Calculated properties

Compound; Symmetry; Functional; Cell volume per atom [Å³ per atom]; experimental value
LiMn₂SbTe; P4mm; r²SCAN; 25.5; -
IOF₃ (iodosyl trifluoride); P2₁2₁2₁; HSE06+D3; 15.9; -
InAlS₂; C2/c; GGA-PBE; 26.3; -
LaOsIrSi; Cmcm; r²SCAN; 19.1; -
NaPrTc2O6; R32; r²SCAN; 11.9; -
TiFe₂P; Fm-3m; r²SCAN; 11.2; -
Cs₅Pd₂Pb₈; Cmmm; r2SCAN+rVV10; 41.2; -
Ta₃BeN; Cmcm; r²SCAN; 13.1; -
AlPO4; Fddd; r²SCAN; 20.9; AlPO4 (P3121): volume = 12.89 Å³/atom (diffraction)
MgCdSn; F-43m; r²SCAN; 26.1; -
Sm₃ReC; Pmmm; r²SCAN; 25.0; -
Cs2Pb3F14; C2/m; r²SCAN; 19.9; -